DFT results

When C34H28N4 (C2/m) is measured, the volume is 10.25 Å³/atom (296 K, diffraction). r²SCAN+D3(BJ)-ATM predicts that C34H28N4 (C2/m) has a mean atomic volume of 9.8 Å³/atom.

DFT-HSE06 gives AlGaZn2 (C2/m) (under biaxial strain of -2.4% in the (001) plane) a mean atomic volume of 16.1 Å³/atom.

MACE-MPA-0 (machine-learned potential) predicts that Ta2Sr3NaO9 (P-3m1) has a mean atomic volume of 14.2 Å³/atom.

DFT-PBEsol gives Co3Hf3GeSi2 (P-6) a mean atomic volume of 14.2 Å³/atom.

DFT-r2SCAN gives CuAg2Li3 (Amm2) (under biaxial strain of -1% in the (001) plane) a mean atomic volume of 15.0 Å³/atom.

DFT-r2SCAN predicts that Ti8FeCo3In4 (P1) (at 8 GPa) has a mean atomic volume of 15.7 Å³/atom.

BEEF-vdW predicts that Al7Ni2Mn2 (C2/m) (remark: doubtful: the cells may be in different spin or electronic states, so their differences needn't come from the stated change) has a mean atomic volume of 13.7 Å³/atom.

vdW-DF-cx gives Pt2YGe2 (I4/mmm) a mean atomic volume of 18.5 Å³/atom.

Experiment gives C4H9N7 (P21/m) at ambient pressure a volume of 9.42 Å³/atom (273 K, diffraction). MACE-MPA-0+D3(BJ) (machine-learned potential) predicts that C4H9N7 (P21/m) (at p = 8 GPa) has a mean atomic volume of 7.6 Å³/atom.

DFT-r2SCAN predicts that BiTaK2Se6 (R3) (remark: doubtful: the cells may differ in a second way, such as a distortion that only some of them made, so their differences needn't come from the stated change) has a mean atomic volume of 29.8 Å³/atom.

optB88-vdW gives TiPtS2Se2 (P-3m1) (-2.25% biaxial strain in the (11-20) plane) a mean atomic volume of 20.5 Å³/atom.

DFT-r2SCAN gives VTi3C2P2 (P-3m1) a mean atomic volume of 12.2 Å³/atom.